Calculated properties

[r2SCAN+rVV10] Zr2PtNiGe2 in P-4m2, tetragonal (remark: doubtful: it includes the strain energy of another functional's geometry): E_f = -0.98 eV/atom
[PW91] MgCdSTe in P3m1, +2% biaxial strain in the (0001) plane: strain energy per atom = 4.931 meV/atom, average in-plane stress (tensile positive) = 1.326 GPa
[PET-OMat-S (machine-learned potential)] Sn5SiGe6 in P3m1, +3% biaxial strain in the (11-20) plane, other dimensions held: strain energy per atom = 17.06 meV/atom, average in-plane stress (tensile positive) = 2.959 GPa
[MACE-MPA-0 (machine-learned potential)] Si7C4Ge3 in Imm2, +3% biaxial strain in the (001) plane: strain energy per atom = 10.64 meV/atom, average in-plane stress (tensile positive) = 3.877 GPa
[rVV10] GaAlAsSb in R3m, rhombohedral: volume per atom = 27.4 Å^3/atom
[PBE] iron mononitride in Fm-3m, cubic (remark: not the ground state): volume per atom = 8.4 Å^3/atom; vs lab value: FeN (F-43m): volume 9.99 Å³/atom (diffraction)
[PET-OMat-S (machine-learned potential)] Fe9MnPtPd in Pm, monoclinic (remark: without LO-TO splitting): ω_max(Γ) = 284 1/cm
[PBEsol] honeycomb sodium iridate: magnetization M = 0.16 Bohr magnetons per atom
[HSE06@PBE] 2H-tungsten diselenide in P63/mmc, hexagonal, under biaxial strain of -1% in the (0001) plane: calculated smallest valence-to-conduction band gap at the same k-point = 2.328 eV; vs lab value: unstrained WSe2 (2H, P63/mmc): smallest direct gap 1.78 eV (single crystal, 117 K, A exciton series limit, n = 2 to 5, thickness above 200 nm, exciton absorption series)
[PBE] Ruddlesden–Popper bilayer strontium ruthenate in I4/mmm, tetragonal, under biaxial strain of -1.5% in the (100) plane: N(E) within ~0.4 eV of EF = 0.405 states/eV per atom, spin polarization near the Fermi level = -23.66 %, largest on-site spin moment = 1.329 Bohr magnetons, strain energy per atom = 6.634 meV/atom, average in-plane stress (tensile positive) = -4.971 GPa
[PET-OMat-S+D3(BJ) (machine-learned potential)] MgMnSe2 in Cm, +1.5% biaxial strain in the (001) plane, other dimensions held: strain energy per atom = 3.852 meV/atom, average in-plane stress (tensile positive) = 1.579 GPa
[SevenNet-0 (machine-learned potential)] CaPbHf2O6 in P4/mmm, tetragonal: GH = 82.45 GPa, Young's modulus (Voigt–Reuss–Hill average) = 212.4 GPa, C11 = 331.5 GPa, C12 = 85.62 GPa, C13 = 85.19 GPa, C33 = 327.4 GPa
[PBEsol] HfTiVN3 in I4mm, -1.2% biaxial strain in the (001) plane: perpendicular strain ε⊥ along the (001) normal = 0.558 %
[MACE-MPA-0 (machine-learned potential)] BaSr2Sn3O9 in P4/mmm, tetragonal, (001) in-plane biaxial strain of +3%, no out-of-plane cell relaxation: strain energy per atom = 24.12 meV/atom, average in-plane stress (tensile positive) = 8.370 GPa
[PBEsol] TaCrAlC in P-3m1, trigonal, at 15 GPa: N(E) within ~0.2 eV of EF = 0.391 states/eV per atom
[LDA] MnFe7 in P2/m, monoclinic, under biaxial strain of +3% in the (001) plane: magnetization M = 2.02 Bohr magnetons per atom
[PBE] Hf4Sn2SiGeO16 in Pmmm, orthorhombic, +0.5% strain applied along the [010] axis: lattice parameter along the a axis = 6.252 Å, lattice parameter b = 6.739 Å, unit-cell edge length c = 6.739 Å, mass density = 7.650 g/cm³, mean nearest-neighbour distance = 1.965 Å, shortest bond length from Si to its first coordination sphere = 1.844 Å
[PET-OMat-S (machine-learned potential)] Mo3RuPd2Si3 in P3m1, trigonal: volume per atom = 16.8 Å^3/atom
[PBEsol] VMoN2 in P-3m1, trigonal, ordered P-3m1 structure with 12% unlike-atom pairs: N(E) within ~0.4 eV of EF = 0.387 states/eV per atom, total energy with respect to the P3m1 configuration with 12% unlike-atom pairs = 1.694 meV/atom
[r2SCAN] Heusler VMn2Al (remark: doubtful): magnetization M = 1.05 Bohr magnetons per atom; vs lab value: saturation moment per atom 0.485 μB (full Heusler, 5 K, magnetisation)
[PET-MAD-S 1.6 (machine-learned potential)] CuAl3 in I4/mmm: volume per atom = 14.5 Å^3/atom
[MACE-MPA-0 (machine-learned potential)] B2 OsZr: E_f = -0.52 eV/atom
[PBE] Mg4HfN4 in P-43m, cubic: minimum optical phonon frequency ω_min at the Γ point (imaginary modes negative) = 194.0 1/cm, mean electronic dielectric constant ε∞ = 5.583, direction-averaged n(0) = 2.363, double refraction (ne − no) = 0.000
[rev-vdW-DF2] Ir3In in Pm-3m, cubic (remark: without LO-TO splitting): ω_max(Γ) = 202 1/cm
[PBE] ScAlN2 in P3m1: volume per atom = 12.5 Å^3/atom
[PBE] C15 ScIr2: N(E) within ~0.2 eV of EF = 0.666 states/eV per atom
[PBE] Ca4CSI2 in C2/m, monoclinic: mass density = 3.517 g/cm³, mean nearest-neighbour distance = 2.768 Å, lattice parameter along the a axis = 15.01 Å, lattice parameter b = 4.058 Å, unit-cell edge length c = 7.209 Å, cell angle beta (conventional cell) = 99.77 deg
[r2SCAN] Co4GeSi3 in R3, rhombohedral, uniaxial strain ∥ [11-20]: +2%, transverse dimensions constant: mean nearest-neighbour distance = 2.315 Å, shortest bond length from Ge to its first coordination sphere = 2.344 Å, first-shell Ge bond distance (max.) = 2.808 Å
[PBE+D3(BJ)] Na2Cd3Te4 in P-43m: calculated band gap Eg = 1.03 eV
[PBE] potarite (PdHg), under biaxial strain of +3% in the (001) plane: perpendicular strain ε⊥ along the (001) normal = -4.963 %
[r2SCAN] VCuCl2F in P2/m, monoclinic (remark: not the ground state): mass density = 3.772 g/cm³, mean nearest-neighbour distance = 2.251 Å, lattice parameter along the a axis = 4.018 Å, lattice parameter b = 3.474 Å, unit-cell edge length c = 6.676 Å, cell angle beta (conventional cell) = 105.1 deg
[PBE] Li2AgSb in Cmcm, orthorhombic, under biaxial strain of +0.8% in the (001) plane: first-shell Sb bond distance (max.) = 3.132 Å, perpendicular strain ε⊥ along the (001) normal = -0.388 %